DFT results

compound & symmetry & case & functional & atomic volume [Å3/atom] & experiment \\
\hline
RuMn$_3$Ge$_4$ & R3 & at p = 4 GPa & PET-OMat-S (machine-learned potential) & 14 & - \\
γ-SnF2 & P41212 & +1.5% uniaxial strain along [001] & PBEsol & 18 & unstrained SnF2 (P212121): volume = 18.11 Å³/atom (diffraction) \\
In3GaSe4 & Cm & +1.2% uniaxial strain along [010] & PET-OMat-S+D3(BJ) (machine-learned potential) & 28 & - \\
Al$_2$O$_3$ & R$\bar{3}$ & - & CHGNet 0.3.0 (machine-learned potential) & 9 & Al2O3 (R-3c): volume = 8.48 Å³/atom (diffraction) \\
Y2AlN3 & C2/m & - & WC & 13 & - \\
NiCo$_2$RuSi$_8$ & P4/mmm & - & RPBE & 14 & - \\
SnIr$_2$Li & Fm$\bar{3}$m & - & r2SCAN+rVV10 & 15 & - \\
fcc Mo & - & - & PBEsol & 16 & Mo (Im-3m): volume = 15.59 Å³/atom (diffraction) \\
AlIn$_6$N$_5$As$_2$ & R3m & - & PBEsol & 18 & - \\
Si-II & - & +1% biaxial strain parallel to (001) & PBEsol & 15 & unstrained Si (Fd-3m): volume = 20.02 Å³/atom (diffraction) \\
GeSi$_2$P$_4$ & P2$_1$/m & - & PET-OMat-S (machine-learned potential) & 23 & - \\
CSi5 & P3m1 & - & LDA & 16 & - \\
CaHgGeSb2 & P-6m2 & - & PET-OMAD-S (machine-learned potential) & 29 & - \\
Co$_4$MoTi & F$\bar{4}$3m & under uniaxial strain of +1% in the [111] direction & PBEsol & 12 & - \\
Cs2ScTlCl6 & Fm-3m & +0.8% biaxial strain in the (001) plane & LDA & 31 & - \\
In$_4$Se$_3$S & P3m1 & - & LDA & 28 & - \\
β-Ge$_3$N$_4$ & - & under uniaxial strain of +2.4% in the [0001] direction & PBE & 13 & - \\
Ga5AlN3Sb3 & Pm & - & PBE & 23 & - \\
wurtzite GaN & - & -1% biaxial strain parallel to (0001) & GFN1-xTB (tight binding) & 13 & unstrained GaN (P63mc): volume = 11.52 Å³/atom (diffraction) \\
MoWGe$_2$Si$_2$ & Cm & - & PET-OMat-S (machine-learned potential) & 14 & - \\
Zn2HfSnO6 & R3 & - & SevenNet-0 (machine-learned potential) & 12 & - \\
anatase TiO2 & I41/amd & -1% biaxial strain in the (001) plane & PBEsol+D3(BJ) & 11 & unstrained TiO2 (I41/amd): volume = 11.37 Å³/atom (298 K, diffraction) \\
Cd4SSeTe2 & P3m1, #156 & +2% uniaxial deformation along [0001] & MACE-MPA-0 (machine-learned potential) & 33 & - \\
W4SSe7 & P3m1 & -1.2% biaxial strain in the (0001) plane & PBE+D3(BJ) & 19 & - \\